First-principles data

NiTeSe [P3m1]; PBEsol; lattice constant a 3.695 Å; lattice constant c 4.905 Å; density 7.593 g/cm³; mean distance to the nearest neighbour 2.457 Å; shortest distance from Se to its first shell of neighbours 2.421 Å; longest distance from Se to its first shell of neighbours 2.421 Å [measured: NiTeSe (kitkaite, P-3m1): density = 7.19 g/cm³ (calculated from cell)]
Na2LiS3 [Amm2]; PBE; lattice constant a 5.245 Å; lattice constant b 12.94 Å; lattice constant c 7.468 Å; density 1.954 g/cm³; mean distance to the nearest neighbour 2.472 Å
LiMnPO₄ [I-4]; PBEsol; lattice constant a 4.829 Å; lattice constant c 7.447 Å; density 3.000 g/cm³; mean distance to the nearest neighbour 1.684 Å [measured: LiMnPO4 (lithiophilite, Pnma): density = 3.5 g/cm³]
Pd₆AlBi [P4/mmm], uniaxial strain ε = -0.5% along [001]; PBEsol; lattice constant a 3.974 Å; lattice constant c 7.846 Å; density 11.72 g/cm³; mean distance to the nearest neighbour 2.730 Å; shortest distance from Bi to its first shell of neighbours 2.810 Å; longest distance from Bi to its first shell of neighbours 2.884 Å
BaSb2O6 [P-31m], +0.8% biaxial strain in the (0001) plane; PBEsol; lattice constant a 5.390 Å; lattice constant c 5.731 Å; density 5.491 g/cm³; mean distance to the nearest neighbour 2.096 Å; shortest distance from O to its first shell of neighbours 2.019 Å; longest distance from O to its first shell of neighbours 2.019 Å [measured: unstrained BaSb2O6 (PbSb2O6 type, P-31m): a = 5.3, c = 5.75 Å]
α-GaPO₄ [P3₁21], (0001) in-plane biaxial strain of -2%; PBE; lattice constant a 4.910 Å; lattice constant c 11.37 Å; density 3.457 g/cm³; mean distance to the nearest neighbour 1.595 Å; shortest distance from Ga to its first shell of neighbours 1.837 Å; longest distance from Ga to its first shell of neighbours 1.848 Å [measured: unstrained GaPO4 (trigonal, P3121): a = 4.87, c = 11.05 Å, density = 3.567 g/cm³]
TaVC2 [P4/mmm], at 5 GPa; PBEsol; lattice constant a 3.039 Å; lattice constant c 4.278 Å; density 10.76 g/cm³; mean distance to the nearest neighbour 2.139 Å; mean distance from the V site to its 6 nearest neighbours 2.146 Å
TaS₂, two-dimensional crystal; PBE; lattice constant a 3.341 Å; mean distance to the nearest neighbour 2.483 Å; height between the outermost atoms 3.126 Å; shortest distance from Ta to its first shell of neighbours 2.483 Å; longest distance from Ta to its first shell of neighbours 2.483 Å
Co₂Pt₃Si₁₀ [I4/mmm], 3 GPa; r²SCAN; lattice constant a 3.836 Å; lattice constant c 28.96 Å; density 7.670 g/cm³; mean distance to the nearest neighbour 2.360 Å; shortest distance from Si to its first shell of neighbours 2.301 Å; longest distance from Si to its first shell of neighbours 2.712 Å
BaCaCr₂O₆ [P4/mmm], (001) in-plane biaxial strain of -1%; PBEsol (remark: not the ground state); lattice constant a 3.790 Å; lattice constant c 7.647 Å; density 5.705 g/cm³; mean distance to the nearest neighbour 2.042 Å; shortest distance from Ca to its first shell of neighbours 2.619 Å; longest distance from Ca to its first shell of neighbours 2.680 Å
HfTiSi₂ [P2₁/m], uniaxial strain ε = +1% along [010]; LDA; lattice constant a 5.061 Å; lattice constant b 3.697 Å; lattice constant c 6.602 Å; density 7.599 g/cm³; mean distance to the nearest neighbour 2.509 Å; shortest distance from Hf to its first shell of neighbours 2.613 Å
Ta₃NbCo₈ [R3m], (0001) in-plane biaxial strain of +1.5%; PBE; lattice constant a 4.823 Å; lattice constant c 23.04 Å; density 11.88 g/cm³; mean distance to the nearest neighbour 2.499 Å; shortest distance from Nb to its first shell of neighbours 2.756 Å; longest distance from Nb to its first shell of neighbours 2.922 Å
In₃GaTeSe₃ [P3m1], (0001) in-plane biaxial strain of -1.2%; PBE+D3(BJ); lattice constant a 4.001 Å; lattice constant c 16.73 Å; density 5.574 g/cm³; mean distance to the nearest neighbour 2.645 Å; shortest distance from Te to its first shell of neighbours 2.660 Å; longest distance from Te to its first shell of neighbours 2.660 Å
SnSb [Pmna], (001) in-plane biaxial strain of -1%; PBEsol; lattice constant a 5.941 Å; lattice constant b 11.64 Å; lattice constant c 3.168 Å; density 7.290 g/cm³; mean distance to the nearest neighbour 3.031 Å; shortest distance from Sn to its first shell of neighbours 3.010 Å [measured: unstrained SnSb (B1, Fm-3m): density = 6.94 g/cm³]
ScVPSb [P6₃mc], 15 GPa; PBE; lattice constant a 3.486 Å; lattice constant c 12.67 Å; density 6.195 g/cm³; mean distance to the nearest neighbour 2.436 Å; shortest distance from P to its first shell of neighbours 2.306 Å; longest distance from P to its first shell of neighbours 2.466 Å
Hg₂SSe [P3m1], (0001) in-plane biaxial strain of -3.6%; PBEsol; lattice constant a 4.101 Å; lattice constant c 7.204 Å; density 8.106 g/cm³; mean distance to the nearest neighbour 2.546 Å; shortest distance from S to its first shell of neighbours 2.506 Å; longest distance from S to its first shell of neighbours 2.546 Å
ferroelectric LiTaO₃, uniaxial strain ε = +1.5% along [11-20]; PBE; lattice constant a 5.204 Å; lattice constant c 13.87 Å; density 7.165 g/cm³; mean distance to the nearest neighbour 1.954 Å; shortest distance from Ta to its first shell of neighbours 1.919 Å; longest distance from Ta to its first shell of neighbours 2.105 Å [measured: unstrained LiTaO3 (3m, R3c): density = 7.45 g/cm³ (single crystal); unstrained LiTaO3 (ferroelectric R3c): a = 5.152, c = 13.777 Å (300 K, hexagonal setting, powder XRD)]
WMo₃Ir₂Pt₂ [Pmm2], uniaxial strain ε = +3.6% along [010]; PBEsol; lattice constant a 4.398 Å; lattice constant b 5.667 Å; lattice constant c 4.814 Å; density 17.25 g/cm³; mean distance to the nearest neighbour 2.725 Å; shortest distance from Mo to its first shell of neighbours 2.724 Å
MoSeTe [P-6m2], (0001) in-plane biaxial strain of -1%; PBE+D3(BJ); lattice constant a 3.350 Å; lattice constant c 13.27 Å; density 7.794 g/cm³; mean distance to the nearest neighbour 2.619 Å; shortest distance from Te to its first shell of neighbours 2.695 Å; longest distance from Te to its first shell of neighbours 2.695 Å
Bi₂Te₃ [R-3m], (0001) in-plane biaxial strain of -1%; PBE+D3(BJ); lattice constant a 4.334 Å; lattice constant c 30.52 Å; density 8.033 g/cm³; mean distance to the nearest neighbour 3.091 Å; shortest distance from Te to its first shell of neighbours 3.057 Å; longest distance from Te to its first shell of neighbours 3.227 Å [measured: unstrained Bi2Te3 (R-3m): density = 7.7 g/cm³ (300 K); unstrained Bi2Te3 (hexagonal, R-3m): a = 4.383, c = 30.487 Å]
La₂O₂Te [I4/mmm], (001) in-plane biaxial strain of +1%; PBE; lattice constant a 4.177 Å; lattice constant c 13.10 Å; density 6.357 g/cm³; mean distance to the nearest neighbour 2.643 Å; shortest distance from Te to its first shell of neighbours 3.622 Å; longest distance from Te to its first shell of neighbours 4.451 Å [measured: unstrained La2O2Te (I4/mmm): a = 4.113, c = 13.08 Å (diffraction)]
LaBiFe2O6 [R32]; PBEsol; lattice constant a 5.461 Å; lattice constant c 13.01 Å; density 8.239 g/cm³; mean distance to the nearest neighbour 2.031 Å; shortest distance from O to its first shell of neighbours 1.932 Å; longest distance from O to its first shell of neighbours 1.952 Å
Sr₂HfTiO₆ [Amm2], (010) in-plane biaxial strain of -1.6%; PBEsol; lattice constant a 7.793 Å; lattice constant b 5.758 Å; lattice constant c 5.646 Å; density 6.523 g/cm³; mean distance to the nearest neighbour 2.060 Å; shortest distance from Sr to its first shell of neighbours 2.617 Å
Hf₅S₆Se₂Te₂ [Cm], uniaxial strain ε = +2% along [100]; PBE+D3(BJ); lattice constant a 22.32 Å; lattice constant b 3.663 Å; lattice constant c 9.108 Å; density 6.872 g/cm³; mean distance to the nearest neighbour 2.586 Å; shortest distance from Hf to its first shell of neighbours 2.507 Å
HgTiNSb [P3m1], 4 GPa; PBE; lattice constant a 4.045 Å; lattice constant c 6.215 Å; density 7.244 g/cm³; mean distance to the nearest neighbour 2.152 Å; shortest distance from Sb to its first shell of neighbours 2.691 Å; longest distance from Sb to its first shell of neighbours 3.420 Å
Cd₂FeAsO₆ [Cmc2₁]; PBE+U; lattice constant a 9.502 Å; lattice constant b 11.15 Å; lattice constant c 5.262 Å
Ge8S3Se5 [C2/m], at 1 GPa; r²SCAN; lattice constant a 13.47 Å; lattice constant b 7.782 Å; lattice constant c 6.744 Å; density 5.340 g/cm³; mean distance to the nearest neighbour 2.729 Å; shortest distance from Ge to its first shell of neighbours 2.705 Å
orthorhombic tridymite (SiO₂) [C222₁], (001) in-plane biaxial strain of -0.75%; PBEsol; lattice constant a 4.961 Å; lattice constant b 8.809 Å; lattice constant c 8.321 Å; density 2.195 g/cm³; mean distance to the nearest neighbour 1.615 Å; shortest distance from Si to its first shell of neighbours 1.610 Å [measured: SiO2 (C2221): a = 5.034, b = 8.755, c = 8.212 Å (diffraction, on the paper's own axes); unstrained SiO2 (α-tridymite, C2221): density = 2.26 g/cm³]
Ti2VCu3 [P3m1], at 6 GPa; LDA; lattice constant a 2.538 Å; lattice constant c 13.18 Å; density 7.618 g/cm³; mean distance to the nearest neighbour 2.521 Å; shortest distance from Ti to its first shell of neighbours 2.538 Å; longest distance from Ti to its first shell of neighbours 2.793 Å
Zn2SeTe [P-4m2], +2% uniaxial strain along [110]; PBE; lattice constant a 4.250 Å; lattice constant c 5.905 Å; density 5.254 g/cm³; mean distance to the nearest neighbour 2.559 Å; shortest distance from Te to its first shell of neighbours 2.648 Å; longest distance from Te to its first shell of neighbours 2.648 Å
FeCoNi [I4mm]; PBE; lattice constant a 2.490 Å; lattice constant c 10.83 Å; density 8.576 g/cm³; mean distance to the nearest neighbour 2.487 Å
Sb₂Te₃, two-dimensional crystal; PBEsol; lattice constant a 4.237 Å; mean distance to the nearest neighbour 3.013 Å; height between the outermost atoms 7.344 Å